Task: estimate the r2SCAN+rVV10 result for Ba2SrPb2Sn4 (space group P-3m1).
Answer: formation energy -0.7 eV per atom

Q: What does DFT-r2SCAN give for cristobalite-type phosphorus oxynitride (space group I212121)?
A: The formation energy is -1.3 eV per atom.
Experiment gives PON (alloy, I-42d) a formation enthalpy of -371.7 kJ/mol (298 K, high-temperature solution calorimetry in sodium molybdate melt).

Q: What does DFT-r2SCAN give for RhIn2 (space group Fm-3m)?
A: The formation energy is -0.4 eV per atom.

Task: estimate the DFT-r2SCAN result for Sc2SnB2 (space group Cmmm) (non-spin-polarized).
Answer: formation energy -0.6 eV per atom

Task: estimate the r2SCAN+rVV10 result for Ni2Bi (space group C2/m).
Answer: formation energy 0.0 eV per atom

Q: What does DFT-r2SCAN give for CrAgAl2 (space group Fm-3m)?
A: The formation energy is 0.0 eV per atom.

Q: What does r2SCAN+U give for ScCr2W2O3F9 (space group R32)?
A: The formation energy is -2.7 eV per atom.

Task: estimate the DFT-r2SCAN result for Mn4Rh2GaSi (space group P-4m2).
Answer: formation energy -0.5 eV per atom

Q: What does r2SCAN+rVV10 give for SnW2Se6 (space group P312)?
A: The formation energy is -0.6 eV per atom.

Q: What does r2SCAN+rVV10 give for NbCo2CdP3 (space group Amm2)?
A: The formation energy is -0.6 eV per atom.

Task: estimate the DFT-r2SCAN result for Fe4Ge3 (space group P-3m1).
Answer: formation energy 0.0 eV per atom

Task: estimate the DFT-r2SCAN result for Cr3ZnN (space group P-4m2).
Answer: formation energy -0.3 eV per atom